Calculations on GeB5O7F3 (Cc) with DFT-r2SCAN yield a cell volume per atom of 10.5 Å3/atom.
Calculations on BiBrF2 (Pmmn) with r²SCAN+rVV10 yield an E_f of -1.99 eV/atom.
Calculations on Sr2Pb2TeBr6 (Imm2) with HSE06+D3 yield a cell volume per atom of 30.3 Å3/atom.
Calculations on RbKO (P-62m) with r²SCAN+rVV10 yield a density ρ of 3.77 g cm⁻³, an energy relative to competing phases of 16 meV per atom and a cohesive energy of the solid of 2.69 eV/atom.
Calculations on TaVO5 (Cmcm) with DFT-r2SCAN yield a magnetic moment per atom of 0.00 μB/atom.
With r²SCAN+rVV10, we obtain for GeCl4 (I-43m) a cell volume per atom of 33.3 Å3/atom. In the lab, GeCl4 (P21/c) shows a volume of 29.76 Å³/atom (193 K, diffraction).
Calculations on CsZn4SnAs2 (P4/mmm) (wavelength: 633, thickness: 10) with r²SCAN, for the best-conducting or the mean polarisation yield a lowest plasmon energy for the electric field along the most conductive direction or averaged over directions of 1.25 eV.
With DFT-r2SCAN, we obtain for V3MoH4 (C2/m) a cell volume per atom of 8.2 Å3/atom.
With a calculation of effective masses (r²SCAN on HSE06's structure, without spin-orbit coupling), we obtain for RbHf2N3 (I4/mmm) an averaged hole mass from the r2SCAN meta-GGA of 0.58 m_0, a DOS effective mass of electrons mde of 0.66 m_0, an electron effective mass in the lightest direction of 0.22 m_0, an effective electron mass mn* in the direction of largest mass of 8.03 m_0, a CB to CB+1 separation ΔE at the CBM k-point of 2.17 eV and a hole density-of-states effective mass of 1.30 m_0.
With optB86b-vdW, we obtain for ZnIn2Se3S (Amm2) a magnetic moment per atom of 0.00 μB/atom.
With DFT-r2SCAN, we obtain for cubic YHO (F-43m) an E_f of -2.50 eV/atom.
Calculations on ThSbN (P4/nmm) with r²SCAN+rVV10 yield a solar absorptance αs (flat surface) of 44 %, a plasmonic quality factor −ε1/ε2 at 633 nm of 0.30 and an optical reflectance for 633 nm light of 59 %.
Calculations on Ba3ReN4I (P21/m) (temperature: 300) with r²SCAN+rVV10 yield a lattice contribution to the thermal conductivity at 300 K, maximized over direction (Boltzmann equation, r2SCAN functional) of 1.45 W/mK, a smallest eigenvalue of the κL tensor at 300 K (r2SCAN-BTE) of 0.90 W/mK, a κL anisotropy (max/min) at 300 K from the r²SCAN phonon BTE of 1.61, an average lattice thermal conductivity κL at 300 K without isotope scattering (Boltzmann transport equation, r2SCAN) of 1.21 W/mK, a mean relative phonon linewidth at 300 K (dispersion-corrected r2SCAN) of 2.8 % and a wave-like tunneling fraction of the lattice thermal conductivity at 300 K from r2SCAN with van der Waals corrections of 14 %.
With Slack's formula on r²SCAN+rVV10's elastic constants, we obtain for Ba4(O2)Br6 (P63mc) a κL (Slack, 300 K) of 0.3 W/mK.
Calculations on SrMg2Ga2N4 (Cm) with DFT-r2SCAN yield a magnetic moment per atom of 0.00 μB/atom.
Calculations on double perovskite Cs2NaScCl6 (Fm-3m) with r²SCAN+rVV10 yield a static dielectric constant ε0 of 6.7.
Calculations on Ag3VO4 (I-42m) with r²SCAN+rVV10 yield a DOS effective mass of electrons mde of 0.66 m_0, an electron effective mass in the lightest direction of 0.66 m_0, an effective electron mass mn* in the direction of largest mass of 0.67 m_0, a CB to CB+1 separation ΔE at the CBM k-point of 1.62 eV, a hole density-of-states effective mass of 4.31 m_0 and a hole effective mass in the lightest direction of 1.51 m_0.
With r²SCAN+rVV10, we obtain for Cs3AgAuI5 (Pnma) a density ρ of 5.08 g cm⁻³, an energy relative to competing phases of 20 meV per atom and a cohesive energy of the solid of 2.80 eV/atom.
Calculations on AgGaGeSe4 (I-4) with DFT-r2SCAN yield a cell volume per atom of 26.1 Å3/atom.
Calculations on ScMgCuP2 (P3m1) with DFT-r2SCAN yield a density ρ of 3.68 g cm⁻³, an energy relative to competing phases of 25 meV per atom and a cohesive energy of the solid of 4.24 eV/atom.
With r²SCAN+rVV10, we obtain for CaTe3 (P4/mmm) an energy relative to competing phases of 74 meV per atom and a N(EF) of 0.29 per eV per atom.
Calculations on LiNiO2 (C2/m) with DFT-r2SCAN yield a calculated VBM–CBM gap of 0.16 eV. In the lab, LiNiO2 (R-3m) shows a band gap of 0.4 eV (powder).
With DFT-r2SCAN, we obtain for BiSiO2N (P4mm) an E_f of -1.27 eV/atom.
Calculations on LuZrZn2 (Fm-3m) with DFT-r2SCAN yield an E_f of -0.29 eV/atom.